First-principles data

CoPt2Ni (P4/mmm, tetragonal) by MACE-MPA-0 (machine-learned potential) → formation enthalpy -0.1 eV atom⁻¹
PtPdSe4 (C2/m, monoclinic), +1.5% biaxial (100) strain at constant perpendicular cell length by vdW-DF-cx → density of states within about 0.2 eV of the Fermi energy 0.355 states/eV per atom
Tl2SrPb2Se4 (C2/m, monoclinic) by r²SCAN+rVV10 → electron effective mass m* 0.38 mₑ
HfSn3O8 (P-4m2, tetragonal), uniaxial strain ∥ [001]: -1.5% by optB88-vdW → volume per atom 14 Å^3/atom
Cu2IrZn (P4/mmm, tetragonal) by DFT (r2SCAN) → volume per atom 13 Å^3/atom
diindium sulfide (In2S) (P-3m1, trigonal) by WC+SOC → density of states within about 0.2 eV of the Fermi energy 0.302 states/eV per atom, average Fermi velocity 8.294 10⁵ m/s
TaV2S5Se (P3m1, trigonal) by DFT (LDA) (remark: doubtful) → volume per atom 17 Å^3/atom
MgTi (P-6m2, hexagonal) by DFT (PBEsol) → electron-phonon resistivity at 300 K 52 uOhm cm
Hf2O (P-3m1, trigonal) by WC → density of states within about 0.2 eV of the Fermi energy 0.240 states/eV per atom, average Fermi velocity 6.482 10⁵ m/s
BaLuTe2 (R-3m) by DFT (LDA) → formation enthalpy -1.5 eV atom⁻¹
VOsPt2 (P4/mmm, tetragonal) by PET-OMat-S (machine-learned potential) → volume per atom 15 Å^3/atom
NaHF2 (Pnnm) by r²SCAN+D3(BJ)-ATM → formation enthalpy -2.4 eV atom⁻¹ [expt.: NaHF2 (R-3m): formation enthalpy -920.1 kJ/mol (298.15 K, National Bureau of Standards evaluation of thermochemical data)]
Pb3Nb2O8 (R-3m, rhombohedral), in the Ba3Nb2O8 lattice by hybrid DFT (HSE06) → theoretical electronic band gap 4.3 eV [expt.: unstrained Pb3Nb2O8 (phase not stated): band gap 2.72 eV]
Mg4Cu3AgAl4 (P2/m) by EAM (force field) → volume per atom 17 Å^3/atom
RbBaAs (F-43m, cubic) by DFT (PBEsol) → lowest optical-branch frequency at the BZ center (negative for an imaginary mode) 83.29 1/cm, double refraction (n_e − n_o) 0.000
VPt5 (Cmmm) by hybrid DFT (HSE06) → volume per atom 15 Å^3/atom